Computed values

formula  symmetry  case  theory  remark  result  observed
GaIn<sub>2</sub>YO<sub>6</sub>  R3  +2% uniaxial deformation along [1-100]  r²SCAN  -  theoretical VBM–CBM gap 2.49 eV  -
sodium ferrate(V) (Na<sub>3</sub>FeO<sub>4</sub>)  Pmn2<sub>1</sub>  biaxially strained by -0.8% in the (001) plane  GGA-PBE  -  largest atomic spin magnetic moment 2.100 μB  -
PdTiZr<sub>2</sub>Si<sub>4</sub>  Pm  +4.5% [001] uniaxial strain, lateral dimensions fixed  MACE-MPA-0 (machine-learned potential)  -  E<sub>strained</sub> − E<sub>unstrained</sub> 15.00 meV/atom; uniaxial stress (tension positive) 6.308 GPa  -
BiSb<sub>3</sub>Te<sub>6</sub>  R3m  -1% uniaxial deformation along [1-100]  SevenNet-l3i5+D3(BJ) (machine-learned potential)  -  average volume per atom 31.8 Å^3/atom  -
GaInZnTe<sub>4</sub>  C2  biaxially strained by -1.5% in the (001) plane  r²SCAN  -  average volume per atom 31.6 Å^3/atom  -
ScVBr6  P-31m  on the lattice of ScVCl6  r²SCAN  -  theoretical VBM–CBM gap 0.00 eV  -
RuNiAl4  R-3m  -  SevenNet-l3i5 (machine-learned potential)  -  enthalpy of formation -0.41 eV per atom  -
Co<sub>5</sub>NbTa<sub>2</sub>Ti<sub>2</sub>  P4/mmm  -  GGA-PBE  doubtful: it includes the strain energy of another functional's geometry  enthalpy of formation -0.16 eV per atom  -
L12 FePd<sub>3</sub>  -  biaxially strained by +2.4% in the (001) plane  GGA-PBE  -  net magnetization 1.06 μ_B/atom  unstrained FePd3 (Pm-3m): saturation moment per atom 1.1 μB (magnetic induction)
BST 50/50 (BaSrTi<sub>2</sub>O<sub>6</sub>)  I4mm  biaxially strained by +2.4% in the (001) plane  rigid-ion Morse (force field)  doubtful  E<sub>strained</sub> − E<sub>unstrained</sub> 9.592 meV/atom; mean biaxial stress (tension positive) 4.949 GPa  -
Pd2Ni3  C2/m  spins ferromagnetic  GGA-PBE  -  lattice parameter along the a axis 8.763 angstrom; b-axis lattice constant 2.672 angstrom; cell parameter along the c axis 6.446 angstrom; mass per unit volume 10.09 g cm⁻³; mean NN distance 2.545 angstrom; β (conventional cell) 121.9 degrees  -
GeSiC  P3m1  -  GGA-PBEsol  -  density of states at the Fermi level 0.195 states/eV per atom  -
Ni<sub>2</sub>PtFe  Cmmm  -  GGA-PBEsol  -  enthalpy of formation -0.08 eV per atom  -
MoZrSi<sub>4</sub>  Cmme  -  optB88-vdW  -  average volume per atom 15.5 Å^3/atom  -
strontium monoxide (SrO)  P6<sub>3</sub>/mmc  P63/mmc starting geometry  GGA-PBEsol  -  theoretical E<sub>g</sub> (direct) 3.101 eV  SrO (phase not stated): smallest direct gap 5.79 eV (2 K, at X)
GeSiO<sub>4</sub>  Cmmm  in the ZrSiO<sub>4</sub> lattice  MACE-MPA-0 (machine-learned potential)  -  compression modulus 71 GPa  -